Simulation summary

When Ra2MnNpO6 (Fm-3m) is calculated with HSE06, the magnitude of the largest Mn magnetic moment within atomic spheres is 4.19 μB and the magnitude of the largest Np magnetic moment within atomic spheres is 1.29 μB.

We ran HSE06 on CeGeOSe2 (P21/m) and found that its magnitude of the largest Ce magnetic moment within atomic spheres is 0.66 μB.

Measurements on Ir2Sr3O7 (tetragonal Ruddlesden-Popper n=2, Ccce) find an ordered moment of 0.52 μB (for Ir, neutron diffraction). We ran HSE06 on Ir2Sr3O7 (I4/mmm) and found that its magnitude of the largest Ir magnetic moment within atomic spheres is 0.48 μB and its magnitude of the largest O magnetic moment within atomic spheres is 0.16 μB.

When C30H24Cl2CuN4O2 (P-1) is calculated with HSE06, the magnitude of the largest Cu magnetic moment within atomic spheres is 0.67 μB.

When BiFeSc2O6 (R3) is calculated with HSE06, the magnitude of the largest Fe magnetic moment within atomic spheres is 4.05 μB and the magnitude of the largest O magnetic moment within atomic spheres is 0.10 μB.

When NiNa2Cl2F2 (C2/m) is calculated with HSE06, the magnitude of the largest Ni magnetic moment within atomic spheres is 1.69 μB.

We ran HSE06 on NiCrF6 (R-3) and found that its magnitude of the largest Ni magnetic moment within atomic spheres is 1.77 μB and its magnitude of the largest Cr magnetic moment within atomic spheres is 1.63 μB.

When Y5Nb2O12 (C2/m) is calculated with HSE06, the magnitude of the largest Nb magnetic moment within atomic spheres is 0.20 μB.

When Ir2AgO6 (P-31m) is calculated with HSE06, the magnitude of the largest Ir magnetic moment within atomic spheres is 0.80 μB and the magnitude of the largest O magnetic moment within atomic spheres is 0.32 μB.

We ran HSE06 on RuHgRbBr6 (P312) and found that its magnitude of the largest Ru magnetic moment within atomic spheres is 0.80 μB.

When ThCe4N5H4 (I-4) is calculated with HSE06, the magnitude of the largest Ce magnetic moment within atomic spheres is 0.24 μB.

We ran HSE06 on Ca3Li2N6 (Pmma) and found that its magnitude of the largest N magnetic moment within atomic spheres is 0.27 μB.